Relaxed structures from a DFT study of As on O's site in YOF (R-3m)

They can include metastable forms and reference structures, such as a clean host or a free molecule. Learned potentials proposed many of the starting structures, and made any amorphous part.

A periodic cell (AsF44O43Y44, charge +5), relaxed in r2SCAN with forces of up to 0.10 eV/Å left:
132
Lattice="-1.8981 -1.0959 12.5995 -11.3886 2.1917 -6.2998 3.7962 -10.9587 -6.2998" pbc="T T T"
F -7.487 -8.807 -10.368
As -7.302 -6.363 -9.551
O -5.691 -7.085 -9.028
Y -3.632 -8.83 -7.98
Y -7.765 -8.844 -7.862
Y -5.409 -5.325 -7.611
F -5.694 -9.5 -7.213
F -9.216 -3.423 -7.232
F -1.863 -9.82 -6.959
F -3.792 -6.666 -6.956
F -7.464 -6.516 -6.963
F -9.462 -5.465 -5.65
F -7.608 -8.751 -5.626
F -3.801 -8.795 -5.592
F 0.002 -8.747 -5.571
F -1.928 -5.476 -5.63
F -7.584 -2.165 -5.6
F -9.479 1.023 -5.632
F -5.623 -5.429 -5.458
Y -0.064 -6.528 -4.567
Y -5.69 -9.823 -4.529
Y -1.96 -9.839 -4.522
Y 1.682 -9.848 -4.544
Y -3.759 -6.568 -4.485
Y -7.58 -6.548 -4.526
Y -9.427 -3.299 -4.543
Y -5.648 -3.237 -4.471
Y -7.517 -0.074 -4.507
O -1.897 -7.658 -3.975
O -5.687 -7.643 -3.993
O 1.927 -7.568 -4.01
O -7.55 -4.362 -3.98
O -3.764 -4.363 -3.964
O -9.469 -1.099 -3.981
O -5.641 -1.078 -3.935
O 1.789 -9.945 -2.261
O -5.716 -9.831 -2.273
O -3.79 -6.556 -2.255
O -0.024 -6.581 -2.266
O -7.576 -6.545 -2.277
O -9.464 -3.274 -2.289
O -1.867 -3.268 -2.279
O -11.408 0.082 -2.326
O -1.946 -9.836 -2.237
O -5.658 -3.26 -2.232
O -7.551 -0.034 -2.212
O -3.728 0.045 -2.201
Y -9.477 -7.638 -1.81
Y -5.682 -7.626 -1.753
Y 0.004 -4.362 -1.76
Y -1.935 -7.656 -1.691
Y 1.71 -7.726 -1.665
Y -7.547 -4.36 -1.731
Y -3.752 -4.357 -1.715
Y -9.478 -1.094 -1.727
Y -5.629 -1.09 -1.656
Y -1.872 -1.101 -1.716
F -7.624 -8.75 -0.721
F -0.014 -8.769 -0.673
F -9.514 -5.475 -0.731
F -5.669 -5.456 -0.652
F -1.877 -5.454 -0.664
F -0.013 -2.175 -0.652
F -3.891 -8.715 -0.601
F -7.614 -2.282 -0.591
F -3.731 -2.166 -0.626
F 0.143 -4.427 0.618
F -9.492 -0.919 0.612
F -0.003 -10.946 0.697
F -1.883 -7.686 0.691
F -3.767 -4.355 0.704
F -5.705 -1.061 0.699
F -5.795 -7.56 0.835
F -1.838 -0.999 0.805
F -7.574 -4.557 0.858
Y -7.31 -9.01 1.445
O -8.766 -7.256 1.351
Y -9.676 -5.134 1.439
Y 0.007 -8.761 1.739
Y -1.851 -5.498 1.7
Y -5.516 -5.361 1.685
Y 0.02 -2.342 1.691
Y -3.767 -2.163 1.741
Y -11.455 -2.081 1.712
Y -3.711 -8.765 1.761
Y -7.559 -2.121 1.751
O -1.874 -9.854 2.318
O 1.916 -9.838 2.281
O -3.746 -6.555 2.279
O 0.038 -6.56 2.26
O -1.856 -3.316 2.257
O -9.529 -3.16 2.29
O -5.659 -3.244 2.287
O -7.615 0.017 2.334
O -3.872 0.017 2.312
O -11.412 0.052 2.283
O -5.625 -9.928 2.357
O -8.954 -5.757 3.581
O -3.747 -8.746 4.02
O 0.016 -8.742 3.992
O -5.699 -5.485 3.95
O -1.874 -5.471 3.986
O -7.568 -2.161 4.019
O -3.776 -2.187 4.003
O -11.399 -2.142 4.011
Y 0.002 -6.543 4.496
Y -11.416 0.021 4.519
Y -1.845 -9.825 4.589
Y -3.715 -6.565 4.553
Y -1.9 -3.303 4.555
Y -5.666 -3.231 4.567
Y -9.477 -3.108 4.575
Y -7.615 0.04 4.612
Y -3.898 -0.032 4.615
F -1.885 -7.658 5.625
F -3.807 -4.395 5.574
F -7.666 -4.343 5.628
F 0.017 -4.309 5.577
F -9.485 -1.079 5.624
F -5.703 -1.113 5.641
F -1.92 -1.118 5.65
F 0.232 -10.776 5.825
F -0.095 -6.441 6.898
F -5.71 -3.307 6.972
F -1.924 -3.277 6.972
F -7.58 -0.001 7.018
Y -3.804 -4.36 8.033
Y -5.67 -1.078 8.075
Y -1.944 -1.084 8.055
O -1.901 -5.466 8.591
O -3.808 -2.19 8.613
O -1.92 -1.067 10.315

A periodic cell (AsF44O43Y44, charge +5), relaxed in r2SCAN:
132
Lattice="-1.8981 -1.0959 12.5995 -11.3886 2.1917 -6.2998 3.7962 -10.9587 -6.2998" pbc="T T T"
F -7.593 -8.767 -10.519
As -7.592 -6.163 -9.758
O -7.601 -4.637 -8.804
O -5.636 -7.625 -8.657
Y -3.733 -8.798 -7.992
Y -7.599 -8.762 -7.919
Y -5.539 -5.522 -7.744
F -9.36 -3.343 -7.052
F -1.864 -9.82 -6.933
F -3.76 -6.581 -6.929
F -7.594 -6.534 -6.935
F -3.817 -8.759 -5.599
F -7.601 -8.735 -5.638
F -9.513 -5.47 -5.554
F -5.667 -5.477 -5.553
F -1.897 -5.467 -5.618
F -7.571 -2.168 -5.61
F -9.484 1.079 -5.57
F 0.035 -8.727 -5.506
Y 1.629 -10.036 -4.637
Y -0.106 -6.496 -4.637
Y -5.722 -9.828 -4.532
Y -1.976 -9.827 -4.535
O 2.406 -7.82 -4.477
Y -7.584 -6.573 -4.514
Y -3.796 -6.568 -4.507
Y -9.464 -3.281 -4.527
Y -5.675 -3.258 -4.532
Y -7.536 -0.06 -4.531
O -5.697 -7.656 -3.984
O -1.902 -7.631 -3.997
O -7.574 -4.373 -4.015
O -3.794 -4.377 -4.002
O -9.482 -1.11 -3.988
O -5.663 -1.093 -3.963
O 1.834 -9.81 -2.364
O 0.123 -6.645 -2.393
O -11.398 0.137 -2.379
O -1.923 -9.833 -2.26
O -7.597 -6.571 -2.289
O -3.8 -6.568 -2.26
O -9.488 -3.285 -2.267
O -5.674 -3.276 -2.277
O -1.882 -3.282 -2.301
O -7.574 0.005 -2.258
O -5.766 -9.821 -2.224
O -3.758 0.033 -2.23
Y -9.509 -7.666 -1.84
Y -7.553 -4.351 -1.78
Y 0.001 -4.368 -1.776
Y -1.901 -1.108 -1.751
Y -1.923 -7.664 -1.729
Y -5.699 -7.638 -1.725
Y -3.773 -4.364 -1.74
Y -9.482 -1.069 -1.719
Y -5.67 -1.088 -1.69
Y 1.74 -7.704 -1.447
F -9.496 -5.518 -0.754
F -3.83 -8.731 -0.65
F -5.71 -5.487 -0.668
F -1.824 -5.499 -0.726
F -7.608 -2.172 -0.675
F -3.782 -2.192 -0.654
F -0.015 -2.179 -0.669
F -9.513 1.162 -0.705
F -0.033 -8.77 -0.641
F -7.821 -8.688 -0.536
F 0.075 -4.414 0.637
F -0.021 -10.952 0.681
F -1.896 -7.674 0.688
F -3.798 -4.405 0.674
F -7.539 -4.298 0.667
F -5.724 -1.074 0.706
F -1.905 -1.1 0.741
F -9.5 -1.029 0.686
F -5.747 -7.66 0.775
Y -9.5 -4.961 1.345
Y -7.338 -8.95 1.668
Y -3.733 -8.769 1.74
Y -1.888 -5.497 1.704
Y -5.617 -5.435 1.67
Y 0.012 -2.342 1.676
Y -3.822 -2.244 1.731
Y -11.463 -2.057 1.72
Y -0.04 -8.772 1.765
O -8.088 -6.718 1.843
Y -7.556 -2.064 1.751
O -5.591 -9.924 2.308
O -1.901 -9.869 2.316
O 1.886 -9.851 2.264
O -3.797 -6.553 2.271
O 0.002 -6.562 2.274
O -5.701 -3.301 2.294
O -1.883 -3.318 2.258
O -9.51 -3.119 2.325
O -3.916 -0.055 2.306
O -11.43 0.057 2.291
O -7.629 0.059 2.344
O -5.819 -5.572 3.908
O -0.02 -8.754 4.004
O -3.784 -8.748 4.015
O -1.91 -5.47 3.988
O -7.592 -2.158 4.028
O -3.806 -2.209 4.004
O -11.418 -2.144 4.01
Y -3.78 -6.569 4.531
Y -0.033 -6.543 4.497
Y -1.904 -3.274 4.535
Y -1.899 -9.844 4.574
Y -5.715 -3.282 4.556
Y -9.503 -3.135 4.6
Y -11.444 0.037 4.565
Y -7.62 0.046 4.619
Y -3.871 -0.039 4.595
F -7.719 -4.451 5.541
F -1.904 -7.664 5.62
F -3.864 -4.418 5.552
F -0.008 -4.295 5.575
F -9.517 -1.086 5.624
F -5.697 -1.109 5.607
F -1.897 -1.037 5.58
F 0.171 -10.872 5.756
F -0.065 -6.466 6.936
F -5.757 -3.317 6.938
F -1.946 -3.256 6.943
F -7.579 -0.012 6.983
Y -3.832 -4.364 8.01
Y -5.699 -1.091 8.048
Y -1.953 -1.086 8.015
O -1.916 -5.46 8.572
O -3.831 -2.197 8.581
O -1.936 -1.083 10.279

A periodic cell (AsF22O21Y22, charge +6, atomic moments summing to 0.8 μB), relaxed in r2SCAN with forces of up to 0.19 eV/Å left:
66
Lattice="7.5924 -6.5752 0 -7.5924 -2.1917 6.2998 -1.8981 -7.6711 -6.2998" pbc="T T T"
F 0.021 -8.854 -5.642
Y 3.551 -13.279 -4.67
Y -1.922 -9.941 -4.558
Y 1.908 -9.912 -4.596
F -1.896 -7.632 -4.397
O 4.073 -11.021 -4.248
O 0.022 -10.924 -4.014
O 1.936 -7.713 -3.883
As -1.829 -5.199 -3.483
O -0.442 -6.171 -2.671
O 5.899 -10.258 -2.596
O -3.701 -6.554 -2.39
O 0.025 -13.092 -2.281
O 2.019 -9.963 -2.332
O -5.719 -9.855 -2.268
O -1.916 -9.713 -2.339
Y -3.848 -10.935 -1.778
Y 0.02 -10.911 -1.802
Y 2.143 -7.786 -1.655
Y -5.738 -7.681 -1.717
Y 3.71 -11.021 -1.533
Y -1.965 -7.706 -1.498
Y 0.136 -4.342 -1.358
F 4.033 -8.861 -0.869
F 0.083 -8.536 -0.869
F -1.92 -11.962 -0.818
F -5.741 -12.086 -0.707
F 1.939 -12.11 -0.661
F -7.629 -8.75 -0.705
F 1.784 -5.647 -0.701
F -0.111 -2.206 -0.69
F -3.851 -8.638 -0.627
F -1.887 -5.448 -0.567
F 0.03 -10.867 0.635
F -3.91 -10.828 0.636
F 2.021 -7.775 0.665
F -1.864 -7.708 0.735
F 5.638 -7.669 0.714
F 3.767 -4.431 0.674
F -3.827 -4.345 0.708
F -5.758 -7.63 0.824
F 0.045 -4.364 0.819
Y -1.989 -11.594 1.342
O -0.853 -13.566 1.423
Y -7.349 -9.01 1.477
Y -5.616 -5.409 1.689
Y 3.799 -8.796 1.785
Y -3.795 -8.656 1.813
Y 0.086 -8.702 1.754
Y -1.886 -5.48 1.799
Y 1.899 -5.487 1.779
O 1.915 -9.893 2.31
O 0.035 -6.556 2.289
O -3.806 -6.508 2.297
O -1.892 -3.293 2.299
O -1.892 -9.764 2.37
O 3.742 -6.604 2.352
O -5.835 -5.573 3.924
O 0.057 -8.725 3.991
O -1.901 -5.475 4.029
O -3.723 -8.681 4.093
Y 0.037 -6.515 4.5
Y -5.701 -3.301 4.524
Y -1.81 -9.672 4.61
Y -3.792 -6.506 4.558
F -1.673 -7.588 5.728

A periodic cell (AsF44O43Y44, charge -1), relaxed in r2SCAN with forces of up to 0.14 eV/Å left:
132
Lattice="-1.8981 -1.0959 12.5995 -11.3886 2.1917 -6.2998 3.7962 -10.9587 -6.2998" pbc="T T T"
As -7.598 -8.761 -10.795
O -5.616 -7.603 -8.556
O -7.601 -4.395 -8.586
Y -7.593 -8.774 -8.076
Y -3.797 -8.777 -8.043
Y -5.671 -5.446 -7.99
F -1.933 -9.884 -6.995
F -7.597 -6.603 -6.998
F -9.469 -3.317 -7
F -3.752 -6.555 -6.948
F -9.391 0.486 -5.828
F -7.598 -8.789 -5.587
F -3.831 -8.767 -5.624
F -0.174 -8.711 -5.646
F -9.492 -5.527 -5.627
F -5.707 -5.495 -5.613
F -1.887 -5.467 -5.596
F -7.576 -2.235 -5.62
Y -2.003 -9.854 -4.554
Y -7.599 -6.627 -4.564
Y -3.811 -6.576 -4.568
Y -0.033 -6.53 -4.563
Y -9.453 -3.382 -4.559
Y -5.707 -3.305 -4.567
Y -7.584 -0.032 -4.57
Y 1.528 -9.772 -4.548
O -5.696 -7.687 -4.017
O -1.933 -7.653 -3.996
O 1.865 -7.632 -4.048
O -7.59 -4.453 -4.018
O -3.816 -4.395 -4.025
O -5.678 -1.116 -4.01
O -9.393 -1.253 -3.934
O -5.694 -9.894 -2.325
O -1.956 -9.836 -2.261
O 1.794 -9.838 -2.26
O -7.598 -6.623 -2.273
O -3.822 -6.587 -2.295
O -0.016 -6.58 -2.299
O -9.486 -3.325 -2.297
O -5.752 -3.311 -2.339
O -1.94 -3.301 -2.319
O -11.365 -0.101 -2.264
O -7.59 0 -2.297
O -3.795 0.004 -2.274
Y -3.835 -4.396 -1.754
Y -9.505 -7.681 -1.689
Y -5.693 -7.701 -1.749
Y -1.923 -7.667 -1.73
Y 1.894 -7.675 -1.743
Y -7.609 -4.42 -1.731
Y -0.028 -4.393 -1.745
Y -9.469 -1.137 -1.707
Y -5.702 -1.115 -1.737
Y -1.911 -1.112 -1.7
F -3.931 -2.319 -0.765
F -3.829 -8.789 -0.674
F -0.054 -8.749 -0.656
F -1.93 -5.483 -0.697
F -9.56 -5.36 -0.734
F -5.709 -5.447 -0.7
F -7.593 -2.207 -0.688
F -9.503 1.098 -0.704
F -7.398 -8.904 -0.624
F -0.195 -2.303 -0.643
F -8.998 -7.292 0.485
F -2.458 -0.908 0.475
F 0.032 -4.558 0.642
F -0.003 -10.97 0.697
F -1.923 -7.674 0.692
F -5.574 -7.544 0.652
F -7.597 -4.372 0.678
F -3.793 -4.409 0.691
F -9.498 -1.101 0.692
F -5.721 -1.097 0.669
Y -3.753 -8.781 1.736
Y 0.011 -8.782 1.744
Y -9.481 -5.468 1.737
Y -1.917 -5.522 1.742
Y 0.1 -2.556 1.742
Y -11.399 -2.196 1.744
Y -7.591 -2.204 1.733
Y -3.808 -2.178 1.737
Y -9.523 1.075 1.726
Y -7.331 -8.498 1.752
Y -5.639 -5.41 1.759
O -5.645 -9.871 2.246
O -1.886 -9.875 2.295
O 1.894 -9.885 2.301
O -3.785 -6.586 2.326
O -0.004 -6.604 2.297
O -9.498 -3.275 2.297
O -5.684 -3.271 2.29
O -1.922 -3.331 2.252
O -11.407 -0.018 2.3
O -7.626 -0.02 2.284
O -7.502 -6.41 2.394
O -3.989 -0.005 2.381
O -3.794 -8.772 4.011
O -0.002 -8.766 3.993
O -1.898 -5.472 4.009
O -11.41 -2.205 4.03
O -7.556 -2.225 3.977
O -3.78 -2.198 4.022
O -5.632 -5.445 4.056
Y -1.901 -9.859 4.559
Y -3.782 -6.574 4.586
Y 0 -6.575 4.565
Y -9.489 -3.293 4.561
Y -5.673 -3.28 4.577
Y -1.89 -3.288 4.567
Y -11.395 -0.014 4.603
Y -7.604 -0.022 4.561
Y -3.839 0.001 4.61
F -9.332 -1.159 5.547
F -1.888 -7.66 5.614
F -7.586 -4.379 5.618
F -3.767 -4.378 5.645
F 0.006 -4.424 5.646
F -5.699 -1.109 5.625
F -1.886 -1.092 5.612
F -0.009 -10.759 5.67
F -0.031 -6.562 7.019
F -5.692 -3.294 6.987
F -1.895 -3.282 6.989
F -7.556 -0.011 6.997
Y -3.815 -4.374 8.036
Y -5.694 -1.111 8.05
Y -1.9 -1.109 8.051
O -1.916 -5.461 8.599
O -3.798 -2.191 8.595
O -1.905 -1.108 10.348

A periodic cell (AsF44O43Y44, charge +1), relaxed in r2SCAN with forces of up to 0.18 eV/Å left:
132
Lattice="-1.8981 -1.0959 12.5995 -11.3886 2.1917 -6.2998 3.7962 -10.9587 -6.2998" pbc="T T T"
As -7.928 -8.588 -10.229
O -7.596 -4.415 -8.609
O -5.592 -7.677 -8.487
Y -3.733 -8.773 -8.014
Y -5.675 -5.477 -8.021
Y -7.401 -8.886 -7.695
F -1.941 -9.906 -7.01
F -7.658 -6.657 -6.964
F -3.738 -6.549 -6.958
F -9.482 -3.331 -7.02
F -0.28 -8.596 -5.767
F -3.812 -8.744 -5.586
F -9.513 -5.491 -5.637
F -5.726 -5.511 -5.637
F -1.912 -5.434 -5.614
F -7.603 -2.219 -5.634
F -7.574 -8.806 -5.464
F -9.664 1.191 -5.437
Y 1.473 -9.568 -4.876
Y -3.823 -6.559 -4.562
Y -0.087 -6.46 -4.566
Y -9.487 -3.339 -4.578
Y -5.724 -3.29 -4.579
Y -7.619 -0.011 -4.554
Y -5.717 -9.883 -4.463
Y -2.028 -9.842 -4.55
Y -7.6 -6.575 -4.536
O -5.698 -7.671 -3.982
O -1.934 -7.641 -3.987
O 1.762 -7.607 -4.013
O -7.607 -4.411 -4.019
O -3.822 -4.375 -4.02
O -9.483 -1.156 -4.025
O -5.731 -1.098 -4.029
O 2.198 -10.033 -2.608
O -1.921 -9.864 -2.272
O -7.607 -6.58 -2.278
O -3.822 -6.564 -2.285
O -0.028 -6.544 -2.273
O -9.492 -3.288 -2.322
O -5.747 -3.295 -2.331
O -1.935 -3.277 -2.291
O -7.63 -0.002 -2.303
O -3.845 0.002 -2.334
O -5.725 -9.861 -2.225
O -11.346 -0.092 -2.188
Y 1.917 -7.641 -1.777
Y -5.729 -1.109 -1.752
Y -9.501 -7.651 -1.736
Y -5.706 -7.655 -1.722
Y -1.922 -7.652 -1.748
Y -7.611 -4.384 -1.732
Y -3.837 -4.372 -1.742
Y -0.032 -4.368 -1.73
Y -9.472 -1.156 -1.711
Y -1.959 -1.109 -1.74
F 0.186 -8.876 -0.858
F -3.801 -8.754 -0.677
F -5.715 -5.455 -0.682
F -1.95 -5.469 -0.681
F -9.507 -5.366 -0.74
F -7.608 -2.205 -0.664
F -3.94 -2.222 -0.748
F -7.615 -8.74 -0.61
F 0.001 -2.224 -0.641
F -9.409 1.04 -0.572
F -9.658 -7.434 0.521
F -2.096 -1.236 0.514
F -1.819 -7.71 0.619
F -0.016 -10.954 0.66
F -5.646 -7.621 0.675
F -0.006 -4.472 0.657
F -7.609 -4.382 0.708
F -3.816 -4.354 0.696
F -9.521 -1.111 0.729
F -5.748 -1.081 0.709
Y -3.766 -8.759 1.7
Y 0.016 -8.775 1.718
Y -9.511 -5.467 1.713
Y -1.91 -5.512 1.726
Y -5.681 -5.429 1.735
Y -0.021 -2.436 1.748
Y -3.809 -2.173 1.702
Y -7.388 -8.655 1.768
Y -11.399 -2.183 1.756
Y -7.619 -2.194 1.757
O -1.903 -9.861 2.24
O -3.889 0.092 2.245
O -5.628 -9.861 2.283
O 1.889 -9.865 2.282
O -3.786 -6.578 2.267
O -0.012 -6.595 2.293
O -7.573 -6.548 2.295
O -9.506 -3.293 2.315
O -5.713 -3.263 2.307
O -1.921 -3.334 2.302
O -7.64 -0.005 2.338
O -11.424 -0.006 2.356
O -0.019 -8.775 3.982
O -3.786 -8.746 3.985
O -5.687 -5.469 4.003
O -1.905 -5.463 3.997
O -11.405 -2.198 4.035
O -7.622 -2.184 4.05
O -3.782 -2.169 3.977
Y -1.938 -9.852 4.467
Y -3.798 -0.032 4.509
Y -3.787 -6.561 4.558
Y -0.01 -6.572 4.561
Y -9.513 -3.292 4.577
Y -5.704 -3.28 4.565
Y -1.897 -3.301 4.584
Y -11.44 -0.001 4.617
Y -7.608 0 4.611
F -0.126 -10.941 5.541
F -1.894 -7.6 5.587
F -7.6 -4.407 5.597
F -3.802 -4.352 5.609
F -5.662 -1.097 5.579
F -1.872 -1.003 5.63
F -0.01 -4.447 5.656
F -9.587 -1.066 5.682
F -0.023 -6.579 7.026
F -5.723 -3.28 6.97
F -1.902 -3.242 6.976
F -7.592 -0.018 6.961
Y -3.835 -4.362 8.028
Y -5.722 -1.105 8.004
Y -1.945 -1.104 8.079
O -1.933 -5.424 8.6
O -3.831 -2.19 8.576
O -1.946 -1.091 10.348

A periodic cell (AsF44O43Y44, atomic moments summing to 0.7 μB), relaxed in r2SCAN with forces of up to 0.10 eV/Å left:
132
Lattice="-1.8981 -1.0959 12.5995 -11.3886 2.1917 -6.2998 3.7962 -10.9587 -6.2998" pbc="T T T"
As -7.641 -8.779 -10.692
O -5.638 -7.623 -8.575
O -7.584 -4.382 -8.608
Y -3.78 -8.761 -8.025
Y -5.681 -5.439 -8.034
Y -7.603 -8.701 -7.941
F -1.934 -9.883 -7.001
F -7.595 -6.557 -6.986
F -3.776 -6.553 -6.969
F -9.467 -3.271 -7.006
F -0.166 -8.657 -5.656
F -3.827 -8.756 -5.624
F -7.608 -8.742 -5.607
F -9.5 -5.491 -5.626
F -5.705 -5.466 -5.63
F -1.921 -5.432 -5.61
F -7.579 -2.213 -5.62
Y -5.721 -9.856 -4.56
Y -1.987 -9.84 -4.568
Y -7.605 -6.576 -4.553
Y -3.825 -6.549 -4.571
Y -0.075 -6.47 -4.57
Y -9.47 -3.347 -4.569
Y -5.709 -3.281 -4.581
Y -7.591 -0.004 -4.59
Y 1.566 -9.584 -4.536
O -9.486 -1.168 -4.057
O -5.712 -7.661 -4.021
O -1.943 -7.631 -4.001
O 1.814 -7.505 -3.988
O -7.602 -4.406 -4.024
O -3.809 -4.364 -4.017
O -5.693 -1.094 -4.023
O -11.413 0.03 -2.352
O -5.712 -9.845 -2.285
O -1.917 -9.845 -2.305
O 1.82 -9.777 -2.269
O -7.609 -6.569 -2.29
O -3.835 -6.559 -2.307
O -0.049 -6.534 -2.285
O -9.502 -3.268 -2.313
O -5.747 -3.29 -2.343
O -1.921 -3.269 -2.289
O -7.632 0.016 -2.323
O -3.817 0.004 -2.301
Y -5.703 -7.654 -1.754
Y -0.017 -4.363 -1.766
Y -9.512 -1.075 -1.769
Y -5.727 -1.1 -1.758
Y -0.027 -10.936 -1.73
Y -9.494 -7.665 -1.692
Y -1.93 -7.648 -1.737
Y 1.872 -7.603 -1.717
Y -7.611 -4.367 -1.74
Y -3.831 -4.366 -1.744
Y -1.929 -1.09 -1.714
F -3.973 -2.228 -0.76
F -3.788 -8.773 -0.7
F -0.048 -8.729 -0.664
F -1.97 -5.484 -0.699
F -9.491 -5.381 -0.717
F -5.72 -5.44 -0.699
F 0.084 -2.268 -0.679
F -7.614 -2.167 -0.712
F -9.53 1.122 -0.693
F -7.579 -8.69 -0.635
F -2.038 -1.534 0.489
F -5.562 -7.59 0.632
F -9.594 -7.458 0.603
F -0.034 -4.581 0.613
F 0.001 -10.954 0.672
F -1.911 -7.675 0.696
F -3.807 -4.382 0.679
F -7.59 -4.34 0.676
F -9.503 -1.069 0.667
F -5.743 -1.071 0.689
Y -3.729 -8.768 1.74
Y 0.013 -8.782 1.747
Y -7.272 -8.591 1.739
Y -9.495 -5.438 1.722
Y -5.661 -5.407 1.732
Y -0.07 -2.584 1.652
Y -11.387 -2.16 1.722
Y -7.595 -2.173 1.713
Y -3.809 -2.182 1.719
Y -1.938 -5.56 1.753
O -1.877 -9.867 2.293
O 1.893 -9.865 2.302
O -5.586 -9.839 2.314
O -3.811 -6.584 2.318
O -0.003 -6.612 2.312
O -7.541 -6.486 2.278
O -1.964 -3.417 2.334
O -9.489 -3.257 2.274
O -5.688 -3.265 2.28
O -11.405 0.025 2.285
O -7.636 0.018 2.293
O -3.877 0.03 2.26
O -3.769 -8.756 4.029
O -0.004 -8.792 4.045
O -1.902 -5.501 4.037
O -5.675 -5.448 4.016
O -11.38 -2.186 3.98
O -7.557 -2.194 3.964
O -3.789 -2.157 3.998
Y -9.475 -3.273 4.538
Y -1.907 -9.867 4.562
Y -3.795 -6.566 4.584
Y -0.002 -6.572 4.576
Y -5.685 -3.263 4.557
Y -1.912 -3.281 4.572
Y -11.388 0.002 4.586
Y -7.602 0.002 4.562
F -9.377 -1.171 5.534
F -1.893 -7.638 5.633
F -7.586 -4.364 5.597
F -3.792 -4.35 5.617
F -0.007 -4.34 5.591
F -5.7 -1.081 5.609
F -1.884 -1.058 5.609
F -0.105 -11.004 5.711
F -11.081 -0.034 6.827
F -0.015 -6.511 6.975
F -5.701 -3.271 6.975
F -1.907 -3.253 6.981
F -7.581 0.008 6.98
Y -3.824 -4.341 8.031
Y -5.703 -1.097 8.031
Y -1.917 -1.089 8.056
O -1.923 -5.421 8.58
O -3.807 -2.173 8.588
O -1.917 -1.09 10.349

A periodic cell (AsF44O43Y44, charge +2, atomic moments summing to 0.8 μB), relaxed in r2SCAN with forces of up to 0.14 eV/Å left:
132
Lattice="-1.8981 -1.0959 12.5995 -11.3886 2.1917 -6.2998 3.7962 -10.9587 -6.2998" pbc="T T T"
As -7.627 -7.254 -9.418
O -5.699 -7.751 -8.704
O -7.599 -4.292 -8.56
Y -3.756 -8.776 -8.066
Y -5.724 -5.447 -8.038
Y -7.578 -9.033 -7.578
F -1.927 -9.86 -7.015
F -3.851 -6.609 -7.044
F -9.515 -3.29 -6.977
F -7.596 -6.691 -6.786
F -0.118 -8.718 -5.689
F -3.817 -8.769 -5.629
F -9.483 -5.461 -5.616
F -5.685 -5.464 -5.622
F -1.94 -5.469 -5.65
F -7.585 -2.197 -5.615
F -7.589 -8.836 -5.408
F -9.748 1.237 -5.41
Y 1.604 -9.778 -4.789
Y -1.988 -9.849 -4.581
Y -3.803 -6.561 -4.583
Y -0.051 -6.521 -4.592
Y -9.469 -3.326 -4.563
Y -5.681 -3.284 -4.553
Y -7.572 -0.028 -4.556
Y -7.578 -6.546 -4.507
O 1.815 -7.654 -4.08
O -5.676 -7.666 -4.001
O -1.916 -7.662 -4.019
O -7.567 -4.374 -3.975
O -3.796 -4.377 -4.005
O -9.485 -1.128 -4.019
O -5.707 -1.095 -4.007
O 1.899 -9.926 -2.42
O -5.686 -9.871 -2.267
O -1.909 -9.86 -2.298
O -7.584 -6.565 -2.253
O -3.779 -6.556 -2.302
O 0.011 -6.568 -2.306
O -9.487 -3.292 -2.292
O -5.665 -3.26 -2.254
O -1.907 -3.284 -2.291
O -7.611 0.009 -2.301
O -3.813 0.002 -2.311
O -11.392 0.057 -2.346
Y -1.886 -7.658 -1.757
Y -9.494 -7.636 -1.754
Y -5.658 -7.647 -1.766
Y 1.913 -7.626 -1.743
Y -7.579 -4.369 -1.701
Y -3.788 -4.38 -1.728
Y -0.011 -4.389 -1.749
Y -9.465 -1.144 -1.742
Y -5.692 -1.084 -1.726
Y -1.915 -1.107 -1.745
F -7.518 -8.789 -0.721
F -3.774 -8.762 -0.701
F 0.068 -8.793 -0.74
F -5.686 -5.461 -0.687
F -1.896 -5.474 -0.681
F -9.499 -5.442 -0.679
F -7.618 -2.179 -0.689
F -0.012 -2.216 -0.665
F -3.7 -2.108 -0.599
F -9.459 1.061 -0.617
F -9.494 -7.687 0.527
F -5.602 -7.622 0.631
F -0.002 -10.964 0.676
F -1.858 -7.679 0.653
F -7.588 -4.366 0.702
F -3.807 -4.355 0.686
F -0.003 -4.401 0.698
F -9.514 -1.093 0.698
F -5.733 -1.104 0.669
F -1.664 -0.946 0.883
Y -7.327 -8.691 1.526
Y -3.725 -8.757 1.692
Y 0.026 -8.762 1.715
Y -9.501 -5.486 1.73
Y -1.904 -5.51 1.726
Y -5.67 -5.427 1.733
Y -0.008 -2.366 1.702
Y -11.398 -2.197 1.735
Y -7.622 -2.193 1.748
Y -3.83 -2.195 1.749
Y -9.475 1.069 1.82
O -5.624 -9.856 2.222
O -7.533 -6.569 2.236
O -3.88 0.019 2.235
O -1.879 -9.856 2.262
O 1.898 -9.854 2.286
O -3.791 -6.573 2.277
O 0.001 -6.576 2.291
O -9.504 -3.294 2.285
O -5.703 -3.258 2.315
O -1.919 -3.312 2.28
O -11.411 -0.02 2.334
O -7.604 -0.01 2.313
O -3.8 -8.765 3.973
O -0.002 -8.76 3.998
O -5.714 -5.471 4.008
O -1.915 -5.478 4.003
O -11.406 -2.197 4.014
O -7.624 -2.175 4.043
O -3.792 -2.172 4.006
Y -1.913 -9.845 4.502
Y -3.814 -6.575 4.55
Y -0.007 -6.574 4.564
Y -9.51 -3.258 4.586
Y -5.719 -3.282 4.583
Y -1.94 -3.327 4.557
Y -11.414 -0.012 4.559
Y -7.592 0.003 4.594
Y -3.85 -0.004 4.55
F -0.09 -10.967 5.569
F -1.913 -7.657 5.589
F -7.578 -4.385 5.625
F -3.806 -4.369 5.597
F -0.011 -4.331 5.574
F -5.678 -1.093 5.596
F -1.924 -1.107 5.679
F -9.61 -1.025 5.704
F -0.02 -6.545 6.972
F -5.691 -3.269 6.991
F -1.909 -3.277 6.983
F -7.569 -0.022 6.966
Y -3.811 -4.377 8.03
Y -5.704 -1.098 8.026
Y -1.943 -1.108 8.111
O -1.925 -5.466 8.584
O -3.812 -2.193 8.617
O -1.921 -1.086 10.351
